hybrid DFT (HSE06) predicts that Na3SH (Pm-3m) has a mean atomic volume of 17.0 Å^3/atom. DFT (PBEsol) predicts that Br2Cl2KNa2Tl (P2/m, monoclinic) has a mean atomic volume of 28.5 Å^3/atom. MACE-MPA-0 (machine-learned potential) gives LaNO2Y2 (P-3m1, trigonal) a mean atomic volume of 15.1 Å^3/atom. HSEsol predicts that HfN2TiZr (R3m, rhombohedral) has a computed energy band gap of 0.00 eV. DFT (PBEsol) gives CsIN3Rb (P4212, tetragonal) a shear sound speed (polycrystalline) of 1.463 km/s and an elastic Debye temperature θD of 160.4 K. DFT (PBEsol) predicts that BGeNaO4 (I-4, tetragonal) has a static εr of 6.4. DFT (PBEsol) gives Cr3Ir2PtZr6 (Cmmm, orthorhombic) (remark: doubtful: it relaxed to a cell whose proportions differ from the given one's by over 8%) a magnetic moment per atom of 0.18 μ_B/atom. DFT (PBEsol) gives AgRhSe2 (R3m, rhombohedral) a lowest zone-center optical phonon frequency (negative if imaginary) of 45.28 1/cm. DFT (PBEsol) predicts that anticotunnite Li2S ((100) plane strained biaxially by -1%) has a mean atomic volume of 13.8 Å^3/atom. In the lab, unstrained Li2S (Fm-3m) shows a volume of 15.62 Å³/atom (diffraction). v2-sregTM predicts that As2AuBaNi (I-4m2, tetragonal) has a density of states within about 0.2 eV of the Fermi energy of 0.678 states/eV per atom. hybrid DFT (HSE06) gives BeO (F-43m, cubic) a computed energy band gap of 8.68 eV. When BeO (wurtzite, P63mc) is measured, the band gap is 10.6 eV. PET-OMat-S (machine-learned potential) predicts that Mo5TaW2 (I4/mmm, tetragonal) has a ΔEf of -0.07 eV/atom. hybrid DFT (HSE06) predicts that HgZn2In2O6 (R3m) has a computed min. direct gap of 1.292 eV. SCAN predicts that InO2P (R-3m, rhombohedral) has a density of states within about 0.2 eV of the Fermi energy of 0.163 states/eV per atom and an average Fermi velocity of 9.712 10⁵ m/s. hybrid DFT (HSE06) predicts that CdNa2S3SiTe (Cm, monoclinic) has a lowest zone-center optical phonon frequency (negative if imaginary) of 54.62 1/cm. DFT (PBEsol) gives Co3IrNb2 (R-3m, rhombohedral) (remark: without LO-TO splitting) a highest optical phonon frequency at Γ of 355 1/cm.